scandium phosphide (ScP) (space group P6̄m2, no. 187) | PBEsol | volume: 18.9 Å³ per atom; vs experimental value: ScP (Fm-3m): volume 18.74 Å³/atom (diffraction)
TlRhFeHf (space group F4̄3m, no. 216) | AM05 | volume: 15.9 Å³ per atom
AgSrO₂ (space group P4/mmm, no. 123) | LDA+U | volume: 14.0 Å³ per atom
Al2B3As3Sb2 (space group Imm2), +1% uniaxial strain along [010] | PBEsol | volume: 18.9 Å³ per atom
Mn₂VSi (space group P4/mmm, no. 123), (001) plane strained biaxially by -1.5% | PBEsol | volume: 10.8 Å³ per atom
SnCu₂Sb (space group P6̄m2, no. 187) | OFR2 | volume: 18.7 Å³ per atom
CuHg₇ (space group I4/mmm, no. 139) | vdW-DF3-opt2 | volume: 22.6 Å³ per atom
Al₂GaSb₃ (space group P3m1, no. 156) | WC | volume: 29.5 Å³ per atom
InSbSTe₂ (space group Imm2, no. 44) | MACE-MPA-0 (machine-learned potential) | volume: 29.5 Å³ per atom
Al₄PAsBiSb (space group Pm, no. 6) | r²SCAN | volume: 25.9 Å³ per atom
Zr₃Bi₄O₁₂ (space group I4/mmm, no. 139) | rev-vdW-DF2 | volume: 14.3 Å³ per atom
Mg₂Sr₃P₄ (space group C2/m, no. 12), (100) plane strained biaxially by +2% | r²SCAN | volume: 25.3 Å³ per atom